GGA-PBEsol gives SrPbZr₂O₆ in I-42m (remark: without LO-TO splitting) a highest phonon wavenumber at q = 0 (without LO–TO splitting) of 789 1/cm. rigid-ion Morse (force field) gives TiSiO₄ in Pmc2₁ a B_0 of 23 GPa. AM05 gives ZnMnSSe in R3m (remark: not the ground state) a density of states N(E) averaged over approximately E_F ± 0.2 eV of 0.160 states/eV per atom, an average electron speed at the Fermi level of 2.772 10⁵ m/s, a spin polarization P close to the Fermi level of 20.61 % and a largest on-site spin moment of 4.350 μB. GGA-PBEsol predicts that TiVCu3Pb3 in P4mm has a crystallographic density D_x of 10.55 g/cc, an avg. NN distance r_NN of 2.707 Å, a lattice parameter a of 4.426 Å, a c of 7.316 Å and an average distance from the Pb site to its 13 nearest neighbors of 3.089 Å. vdW-DF-C09 gives 4H-SiC (ε_biax = +2.25% in the (0001) plane) a volume per atom of 11 Å3/atom. In experiments on unstrained SiC (R3m), the volume is 10.33 Å³/atom (diffraction). GGA-PBE gives AsMn₂SbO₆ in R3m a lattice parameter a of 5.592 Å, a c of 14.62 Å, a crystallographic density D_x of 5.066 g/cc and an avg. NN distance r_NN of 1.926 Å. optB88-vdW predicts that Y₆ScInN₈ in P2/m (ε_biax = +0.5% in the (001) plane) has a direction-averaged hole mass m_h (harmonic mean) of 0.441 mₑ, an E_strained − E_unstrained of 0.821 meV per atom and an average in-plane stress (tensile positive) of 1.842 GPa. MACE-MPA-0 (machine-learned potential) gives Ti₄O₇Te in Pmm2 a B_0 of 63 GPa. PET-MAD-S 1.6+D3(BJ) (machine-learned potential) gives tetragonal SrHfO₃ (ε_biax = -1.6% in the (001) plane) a volume per atom of 13 Å3/atom. PET-OMat-S+D3(BJ) (machine-learned potential) predicts that Bi₂S₃ in R-3m has a minimum optical phonon frequency ω_min at the Γ point (imaginary modes negative) of 41.62 1/cm. GGA-PBEsol predicts that cubic Laves phase LuCo₂ has a minimum optical phonon frequency ω_min at the Γ point (imaginary modes negative) of 115.2 1/cm. GGA-PBE predicts that FeCoGeSi in P2₁ (ε_biax = +1.5% in the (001) plane) has a magnetization M of 0.3 Bohr magnetons per atom. PBE+D3(BJ) predicts that Bi₂Te₃ in R-3m (ε_biax = +0.75% in the (0001) plane) has a perpendicular strain ε_⊥ along the (0001) normal of -0.813 %. PBE+D3(BJ) gives Cd2SeTe in R3m a volume per atom of 31 Å3/atom. PBE+rVV10L gives Fe2IrNi5 in I4/mmm (at 16 GPa) a magnetization M of 1.1 Bohr magnetons per atom. r²SCAN gives CuFeC₂O₆ in R-3 (ε_biax = -2.25% in the (0001) plane) a magnetization M of 0.1 Bohr magnetons per atom. GGA-PBEsol predicts that FeCoPdNi in Pmmm has a magnetization M of 1.4 Bohr magnetons per atom. In experiments on Fe0.25Co0.25Ni0.25Pd0.25 (alloy, Fm-3m), the saturation moment per atom is 1.478 μB (magnetization isotherm at 50 K). LDA predicts that Ag4AlVO6 in F222 (remark: doubtful: it includes the strain energy of another functional's geometry) has a formation energy per atom of -1.5 eV atom⁻¹. MACE-MPA-0 (machine-learned potential) predicts that AlB2-type LuSi₂ (ε_biax = +1.5% in the (0001) plane) has a minimum optical phonon frequency ω_min at the Γ point (imaginary modes negative) of 146.9 1/cm. r²SCAN predicts that Ge₂SiN₄ in Cc (-3% uniaxial deformation along [010]) (remark: without LO-TO splitting) has a highest phonon wavenumber at q = 0 (without LO–TO splitting) of 929 1/cm. GGA-PBEsol predicts that CoSi in P4/mmm has a density of states N(E) averaged over approximately E_F ± 0.2 eV of 0.546 states/eV per atom, a spin polarization P close to the Fermi level of -8.90 % and a largest on-site spin moment of 0.450 μB. GGA-PBEsol gives Cd4SSe2Te in Pm (+1% biaxial strain in the (001) plane) a calculated min. direct gap of 0.237 eV. PET-OMat-S (machine-learned potential) predicts that TiSi₂O₆ in C222 has a volume per atom of 16 Å3/atom. HSE predicts that TiRuTe in F-43m has a calculated energy band gap of 1.7 eV. GW (G₀W₀@PBE) predicts that SrTiO₃ in P4mm has a calculated min. direct gap of 3.765 eV. Experiment gives SrTiO3 (cubic perovskite, Pm-3m) a smallest direct gap of 3.77 eV (single crystal, 300 K, spectroscopic ellipsometry). GGA-PBEsol gives RuGa in Pm-3m (in the unit cell of CoGa) a calculated energy band gap of 0.0 eV. GGA-PBEsol predicts that RuCoNi in P3m1 (ε_biax = +2% in the (0001) plane) has a calculated energy band gap of 0.0 eV. GGA-PBEsol gives SnCdSeTe in Cm an average distance from the Cd site to its 6 nearest neighbors of 2.941 Å. HSE06@PBE gives tetragonal HfO₂ a calculated min. direct gap of 6.481 eV. In the lab, HfO2 (monoclinic, P21/c) shows a smallest direct gap of 5.61 eV (powder, 300 K, diffuse reflectance). rev-vdW-DF2 predicts that B12GeC2 in Cm (-1.2% uniaxial strain along [001]) has an electron band mass of 0.45 mₑ. r2SCAN+rVV10 gives Mn₄N in Pm-3m a N(E_F) of 0.922 states/eV per atom, a spin polarization P close to the Fermi level of -65.29 % and a largest on-site spin moment of 3.914 μB. As measured, it has an ordered moment of 3.85 μB (perovskite type, for Mn, Mn(e) site, antiparallel to Mn(f)). SCAN predicts that Sb in P6₃/mmc has an average electron speed at the Fermi level of 10.43 10⁵ m/s.